Crystal & Space group & Case & Functional & Atomic volume [A^3/atom] & measured \\
\hline
cubic SrMgHfTiO₆ & F4̄3m & - & AM05 & 13 & - \\
tetragonal WTaO₄ & I4̄m2 & at 12 GPa, starting from the I4̄m2 structure & PBEsol & 11 & - \\
tetragonal Pb₂HfZrO₆ & P4/mmm & at 5 GPa & SevenNet-0 (machine-learned potential) & 14 & - \\
PtPdSi2 & P21/m & - & optB88-vdW & 15 & - \\
AuHgPbSb2 & Cm & - & PET-MAD-S 1.6 (machine-learned potential) & 28 & - \\
tetragonal TiWO₅ & I4mm & at 3 GPa & PET-MAD-S 1.6+D3(BJ) (machine-learned potential) & 17 & - \\
L21 Ni₂MnSn & - & (111) biaxial strain, ε = -1.6% & LDA & 13 & unstrained Ni2MnSn (Fm-3m): volume = 13.91 Å³/atom (diffraction) \\
body-centered cubic elemental magnesium & - & - & PBE & 23 & Mg (P63/mmc): volume = 23.79 Å³/atom (diffraction) \\
cubic NaAgO & F4̄3m & - & RPBE & 16 & NaAgO (I-4m2): volume = 17.37 Å³/atom (diffraction) \\
tetragonal K₂PdCl₄ (potassium chloropalladite) & P4/mmm & (001) biaxial strain, ε = -0.75% & PBEsol & 28 & unstrained K2PdCl4 (P4/mmm): volume = 28.77 Å³/atom (diffraction) \\
In2AsP & P-4m2 & - & LDA & 21 & - \\
hexagonal AgBSn & P6₃/mmc & - & PET-OMAD-S (machine-learned potential) & 18 & - \\
Ga4TeSe2S & Cm & - & LDA & 22 & - \\
orthorhombic NaLiCu₂Se₂ & Immm & - & r2SCAN & 26 & - \\
cubic MgIr₂O₄ & Fd3̄m & (001) biaxial strain, ε = +3% & PBEsol & 12 & - \\
beta-PtAl & - & - & PET-OMAD-S (machine-learned potential) & 14 & - \\
rhombohedral Li₃RuNi₃O₈ & R3̄m & - & PET-OMat-S (machine-learned potential) & 10 & - \\
rhombohedral Sc₂O₃ (scandium sesquioxide) & R3̄c & ε_[0001] = -2%, uniaxial & CHGNet 0.3.0 (machine-learned potential) & 12 & unstrained Sc2O3 (Ia-3): volume = 11.92 Å³/atom (diffraction) \\
orthorhombic HfZrO₄ (hafnium zirconate) & Cmmm & - & PET-MAD-S 1.6 (machine-learned potential) & 13 & - \\
beta-bismuth(I) iodide & C2/m & - & r2SCAN+D3(BJ) & 41 & volume = 39.78 Å³/atom (diffraction) \\
MnFeNi6 & Cmmm & +3% biaxial strain in the (001) plane & MACE-MPA-0 (machine-learned potential) & 12 & - \\
orthorhombic Sb₂WO₆ & Aea2 & - & LDA & 13 & Sb2WO6 (P-1): volume = 14.04 Å³/atom (295 K, diffraction) \\
orthorhombic AuBiF₄ & Cmmm & - & rev-vdW-DF2 & 19 & - \\
orthorhombic ScTaB₂ & Pmn2₁ & ε_[010] = -1.5%, uniaxial & PET-MAD-S 1.6 (machine-learned potential) & 12 & - \\